First-principles data

Ni3Cu3Sn2 (#25) was studied in SevenNet-0 (machine-learned potential), where its Hill shear modulus equals 26.83 GPa and its Young's modulus E in the Hill approximation equals 75.69 GPa.

rutile SnO2 (#136) was studied in GGA-PBEsol, where its calculated E_g equals 0.24 eV. As measured, SnO2 (P42/mnm) has a band gap of 3.7 eV (rutile, 0 K).

RbNaO (P4/nmm) (at 6 GPa) was studied in r²SCAN, where its calculated smallest valence-to-conduction band gap at the same k-point equals 2.362 eV.

spinel CdRh2O4 was studied in revPBE, where its hole conductivity effective mass (directional harmonic mean) equals 2.670 m₀.

InBPSb (#25) was studied in MACE-MPA-0 (machine-learned potential) (remark: doubtful: the cell is unstable against strain in DFT), where its bulk modulus equals 53 GPa.

HfTiRu2O8 (#10) was studied in GGA-PBEsol, where its E_form equals -2.15 eV atom⁻¹.

Within HSE06@PBE, rhombohedral LaAlO3 (uniaxial [1-100] strain of +2.4%, laterally clamped) is found to have a calculated smallest valence-to-conduction band gap at the same k-point of 5.610 eV. When unstrained LaAlO3 (R-3c) is measured, the band gap is 5.6 eV (single crystal, optical measurement).

Within PBE+D3(BJ), CuGaS2 (P-6m2) is found to have a mean density of states in a window of roughly ±0.2 eV centred on E_F of 0.348 states/eV per atom, a spin polarisation in the vicinity of the Fermi level of 18.27 % and a highest spin moment of any atom of 0.229 μ_B.

ZrHfSiO6 (#3) was studied in HSE06@PBE, where its calculated E_g equals 6.30 eV.

Cd2PI (#160) (-0.75% isotropic strain within the (0001) plane) was studied in GGA-PBEsol (remark: without LO-TO splitting), where its highest Γ-point phonon frequency equals 300 cm⁻¹.

TaNbP2 (Imm2) was studied in GGA-PBE, where its bulk modulus equals 196 GPa.

CaMg2Bi2 (#164) (+1% isotropic strain within the (0001) plane) was studied in WC, where its volume equals 29.9 Å^3/atom. In experiments on unstrained CaMg2Bi2 (P-3m1), the volume is 29.57 Å³/atom (173 K, diffraction).

Within PBE0, InGaN2 (#156) is found to have a calculated E_g of 2.11 eV. When In0.5Ga0.5N (alloy, wurtzite, P63mc) is measured, the band gap is 1.75 eV (film, 295 K, optical absorption).

K2SiF6 (Fm-3m) (+0.5% biaxial strain in the (111) plane) was studied in LDA, where its lattice constant a equals 7.801 Å, its density equals 3.082 g cm⁻³, its mean NN distance equals 1.933 Å, its minimum first-shell coordination distance d_min of K equals 2.762 Å, its distance from K to its farthest first-shell neighbor equals 2.778 Å and its out-of-plane strain normal to (111) equals -0.434 %. Experiment gives unstrained K2SiF6 (hieratite, Fm-3m) a = 8.133 Å and a density of 2.668 g/cm³ (measured specific gravity).

Within r2SCAN+rVV10, TiMo (R-3m) (remark: doubtful: it includes the strain energy of another functional's geometry) is found to have a structural energy difference relative to the Pmm2 form of 282.3 meV per atom.

Al5GaAs4Sb2 (P1) (+2% biaxial strain in the (100) plane) was studied in GGA-PBE (remark: doubtful), where its hole conductivity effective mass (directional harmonic mean) equals 0.150 m₀.

WTiCAl (#160) was studied in r²SCAN (remark: doubtful: it includes the strain energy of another functional's geometry), where its E_form equals -0.43 eV atom⁻¹.

MgCd2HgTe4 (Pm) (+2.25% shear strain between [010] and [100]) was studied in LDA, where its mean NN distance equals 2.770 Å, its minimum first-shell coordination distance d_min of Mg equals 2.754 Å and its distance from Mg to its farthest first-shell neighbor equals 2.768 Å.

Within GGA-PBEsol, Cs6OCl4 (#167) is found to have a lattice constant a of 13.13 Å, a lattice parameter c of 16.52 Å, a density of 3.861 g cm⁻³, a mean NN distance of 3.052 Å, a minimum first-shell coordination distance d_min of Cl of 3.387 Å and a distance from Cl to its farthest first-shell neighbor of 3.774 Å. Experiment gives it a = 13.247, c = 16.58 Å (diffraction).

Fe3Co3Zn2C2 (#99) was studied in GGA-PBEsol, where its lattice constant a equals 3.706 Å, its lattice parameter c equals 7.418 Å, its density equals 8.133 g cm⁻³, its mean NN distance equals 2.000 Å, its minimum first-shell coordination distance d_min of C equals 1.844 Å and its distance from C to its farthest first-shell neighbor equals 1.865 Å.

Within GGA-PBE, TlCu3O2 (#166) is found to have a lowest optical phonon frequency at Γ (imaginary shown as negative) of 57.02 cm⁻¹.

Cu2Co3Ni3 (#99) was studied in SevenNet-l3i5 (machine-learned potential), where its C44 equals 123.2 GPa, its ν_H equals 0.331, its polycrystalline longitudinal sound velocity equals 5.958 km/s, its S-wave velocity of the polycrystalline material equals 2.997 km/s and its Debye temperature derived from elastic moduli equals 449.0 K.

Within PBEsol+D3(BJ), Mg2Cd2S3Se (#65) (ε_biax = +2% in the (010) plane, all other strains zero) (remark: without LO-TO splitting) is found to have a highest Γ-point phonon frequency of 291 cm⁻¹.

Within GGA-PBEsol, GaAl2P3 (#21) (-1% isotropic strain within the (010) plane) is found to have a hole conductivity effective mass (directional harmonic mean) of 0.303 m₀, a ΔE vs. the undeformed cell of 1.779 meV per atom and a mean biaxial stress (tension positive) of -1.353 GPa.